Simulation summary

L12 Ni3Ge was studied in SevenNet-l3i5 (machine-learned potential), where its modulus of rigidity (Hill average) equals 69.13 GPa, its E_Hill equals 184.7 GPa, its elastic stiffness c11 equals 249.1 GPa, its elastic stiffness c12 equals 156.8 GPa, its elastic stiffness c44 equals 90.63 GPa and its ν_VRH equals 0.336. As measured, Ni3Ge (Pm-3m) has a C11 of 263 GPa (L12), a C12 of 143 GPa (single crystal) and a C44 of 103 GPa (L12).
Within r2SCAN+D3(BJ)-ATM+SOC, MgCdRh8Zn4Ge2 [No. 139] is found to have a density of states within about 0.4 eV of the Fermi energy of 0.319 states/eV per atom.
Within MACE-MPA-0 (machine-learned potential), Ti3Ni3Si2Ge [No. 174] is found to have an elastic stiffness c44 of 119.6 GPa, a ν_VRH of 0.296, a longitudinal wave velocity of the polycrystalline aggregate of 6.652 km s⁻¹, a polycrystalline transverse sound velocity of 3.583 km s⁻¹ and an elastic Debye temperature θD of 500.7 K.
FeNi2Au [R-3m] (+1.5% biaxial strain in the (0001) plane) was studied in PBEsol+DMFT, where its largest long-lived d-shell local moment in the paramagnetic state equals 2.629 μ_B and its largest instantaneous d-electron local moment equals 2.819 μ_B.